First-principles data

Q: What does HSE12 give for a freestanding sheet of lead iodide (PbI₂) (space group P3m1, no. 156) (1 monolayer)?
A: The computed minimum direct band gap is 3.900 eV.
In the lab, PbI2 (R-3m) shows a band gap of 2.98 eV (film, 1 layer, scanning tunnelling spectroscopy).

Q: What does HSE give for the (110) surface of BeGeAs2 (space group I-42d) (11.4 Å film)?
A: The computed minimum direct band gap is 1.639 eV.

Q: What does HSE06@PBE give for InAlSb₂ (space group R3m, no. 160)?
A: The computed minimum direct band gap is 0.967 eV.

Task: estimate the GW (G₀W₀@r2SCAN) result for an InAlP₂(1 1 0) slab (space group I4̄2d, no. 122) (d_slab = 6.0 Å).
Answer: computed minimum direct band gap 2.028 eV
Measurements on Al0.5In0.5P (alloy, F-43m) find a smallest direct gap of 2.69 eV (film, 5 K).

Q: What does GGA-PBEsol give for CdZnSe₂ (space group R3m, no. 160)?
A: The computed minimum direct band gap is 0.582 eV.
As measured, CdZnSe2 (alloy, F-43m) has a band gap of 2.1 eV (experimental value quoted from Adachi's 2009 compilation).

Q: What does HISS give for the (001) surface of Li2Cu2TiS4 (space group I-42m) (5.6 Å film)?
A: The computed minimum direct band gap is 3.439 eV.

Task: estimate the HSE12s result for lithium peroxide (LiO) (space group Pnma, no. 62).
Answer: computed minimum direct band gap 6.178 eV
In the lab, LiO (P63/mmc) shows an optical gap of 3.0 eV (powder, 295 K, UV/Vis diffuse reflectance).

Q: What does HISS give for a Ga₃Al₂P₅(1 0 0) slab (space group C2, no. 5) (d_slab = 17.2 Å)?
A: The computed minimum direct band gap is 2.215 eV.

Task: estimate the HSE result for a LaPbSbO₆(112̄0) slab (space group P312, no. 149) (d_slab = 10.9 Å).
Answer: computed minimum direct band gap 3.254 eV

Q: What does r²SCAN give for the (11-20) surface of MgCd2STe2 (space group P3m1) (6.6 Å film)?
A: The computed minimum direct band gap is 2.228 eV.

Task: estimate the GGA-PBEsol result for a NaAg₄Cl₅(1 0 0) slab (space group I4/mmm, no. 139) (d_slab = 7.7 Å).
Answer: computed minimum direct band gap 1.310 eV

Q: What does HSE give for a LuWO₄(0 1 0) slab (space group P2/c, no. 13) (d_slab = 11.0 Å) (remark: doubtful)?
A: The computed minimum direct band gap is 0.596 eV.

Q: What does HSE give for Cd6SSe5 (space group P31m)?
A: The computed minimum direct band gap is 1.613 eV.

Task: estimate the r²SCAN result for a LiTaO₂(112̄0) slab (space group P6₃/mmc, no. 194) (d_slab = 5.8 Å) (remark: doubtful: the gap is so narrow that the bands may be crossed or inverted).
Answer: computed minimum direct band gap 0.035 eV

Task: estimate the HSE03 result for an AgCd₂AlS₄(1 0 0) slab (space group I4̄2m, no. 121) (d_slab = 14.3 Å).
Answer: computed minimum direct band gap 2.116 eV

Q: What does HSE give for an In₅N₂P₃(0 1 0) slab (space group Cm, no. 8) (d_slab = 7.8 Å)?
A: The computed minimum direct band gap is 1.629 eV.

Q: What does HSE give for a Rb₂CaCl₂I₂(1 0 0) slab (space group I4/mmm, no. 139) (d_slab = 5.3 Å)?
A: The computed minimum direct band gap is 4.960 eV.

Task: estimate the r2SCAN+D3(BJ) result for a freestanding sheet of InGaSe₂ (space group Pmm2, no. 25) (number of layers: 2).
Answer: computed minimum direct band gap 1.703 eV

Q: What does HSE give for a RbInPo(0 0 1) slab (space group Cmcm, no. 63) (d_slab = 5.5 Å)?
A: The computed minimum direct band gap is 1.589 eV.

Q: What does HSE give for a freestanding sheet of ilmenite SnTiO₃ (number of layers: 2)?
A: The computed minimum direct band gap is 2.654 eV.

Task: estimate the rVV10 result for a freestanding sheet of scandium iodide (ScI₃) (space group R3̄, no. 148) (number of layers: 3).
Answer: computed minimum direct band gap 2.124 eV

Task: estimate the EV93 result for the (110) surface of Pb2SeTe (space group P2/m) (3.8 Å film).
Answer: computed minimum direct band gap 0.567 eV
As measured, bulk PbSe0.5Te0.5 (alloy, Fm-3m) has a band gap of 0.3 eV (300 K, optical gap).

Task: estimate the N12-SX result for a CsHSe(1 0 0) slab (space group P2₁/m, no. 11) (d_slab = 9.5 Å).
Answer: computed minimum direct band gap 3.421 eV

Q: What does mBEEF give for KTl₂Br₃ (space group Immm, no. 71)?
A: The computed minimum direct band gap is 3.596 eV.